Computed values

crystal, space group, system, expt., method, remark, result
ordered W1.5Mo1.5Pt, No. 115, (001)-plane biaxial strain: +2.4%, -, LAK, -, density of electronic states g(E) within roughly 0.2 eV on either side of the Fermi level 0.766 states/eV per atom
monoclinic MoZnO4, -, -, band gap = 3.22 eV (wolframite), DFT (PBEsol), -, computed smallest direct gap 2.164 eV
SiO2, No. 182, under uniaxial strain of -2% in the [1-100] direction, "unstrained SiO2 (P42/mnm): optical gap = 8.75 eV (single crystal, 290 K, optical absorption threshold)", SCAN, -, computed smallest direct gap 6.159 eV
Bi2AuAgSr2, No. 115, -, -, DFT (PBEsol), without LO-TO splitting, highest optical phonon frequency at Γ 138 cm^-1